Computed values

[PET-MAD-S 1.6 (machine-learned potential)] Sc2InAlN4 (R3m), +0.5% biaxial strain in the (0001) plane: volume per atom = 10.9 A^3/atom
[optB88-vdW] CdGe2SnO5 (P3m1): volume per atom = 14.9 A^3/atom
[PBE] In (I41/amd) (remark: doubtful): volume per atom = 28.7 A^3/atom; vs experiment: In (I4/mmm): volume 25.49 Å³/atom (diffraction)
[PW91] alpha-Ta2C (P-3m1), -1% biaxial strain in the (0001) plane: volume per atom = 13.8 A^3/atom; vs experiment: unstrained Ta2C (P-3m1): volume 13.77 Å³/atom (293 K, diffraction)
[PBE+D3(BJ)] Ga2SeS (P3m1), +2% uniaxial strain along [1-100]: volume per atom = 23.3 A^3/atom
[PET-OMat-S (machine-learned potential)] FePtPdNi (R3m), -1% biaxial strain in the (10-10) plane: volume per atom = 13.5 A^3/atom
[PBE] VMoGe2Si2 (F222): volume per atom = 14.3 A^3/atom
[revPBE] B2 RuAl (Pm-3m): volume per atom = 13.8 A^3/atom; vs experiment: volume 13.39 Å³/atom (diffraction)